Computed values

- HfZr2N3 [No. 139], Vac_{Zr}⁰, 30-atom supercell: r²SCAN density of states within about 0.4 eV of the Fermi level 0.235 states/eV per atom
- delta-GaSe [P63mc]: PBEsol+D3(BJ) computed smallest direct gap 0.870 eV; vs experiment: GaSe (P63mc): band gap = 3.0 eV (film, 2 layers, 77 K, scanning tunnelling spectroscopy)